With r2SCAN, we obtain for LaBiO4 in P2/c, no. 13 a formation energy per atom of -2.16 eV atom⁻¹.
With DD-r2SCANH, we obtain for SiCl2 in Pnma, no. 62 a DD-r2SCANH minimum direct gap minus fundamental gap of 0.09 eV.
With r2SCAN, we obtain for TlCuO2 in R-3m a V/N of 15.3 Å³/atom.
Calculations on Mn4Al3 in C2/m, no. 12 with r2SCAN yield a K_0 of 74 GPa.
With r2SCAN, we obtain for TiSi5N8 in P-6, no. 174 a V/N of 10.7 Å³/atom.
With r2SCAN with the RPA's correction, we obtain for HfPt5Al in P4/mmm, no. 123 a RPA-corrected average energy of a set of vacancies of 1.93 eV.
Calculations on the (100) surface of La3CoC4 in C2/m (no spin) with r2SCAN+rVV10 yield an E_vac − E_F of 2.70 eV.
With r2SCAN, we obtain for Na3BO3 in P6_3/m, no. 176 a formation energy per atom of -2.11 eV atom⁻¹.
Calculations on GdHf6TaO16 in P1, no. 1 with r2SCAN yield a G of 80 GPa and a Young's modulus E of 203 GPa.
With HSE06, we obtain for ZnSc2Se4 in P6_3mc, no. 186 a theoretical direct band gap of 1.49 eV and a theoretical band gap with SOC of 1.34 eV. In the lab, ZnSc2Se4 (Fd-3m) shows a band gap of 1.35 eV (powder, diffuse reflectance).
With r2SCAN, we obtain for KClF in I4/mmm, no. 139 a crystal density of 2.37 g/cm^3, a formation energy ΔE_cp relative to the most competing phases of -19 meV per atom and a cohesive energy of 3.03 eV atom⁻¹.
With r2SCAN, we obtain for BaPdPtTlIn in P4/nmm, no. 129 a V/N of 25.4 Å³/atom.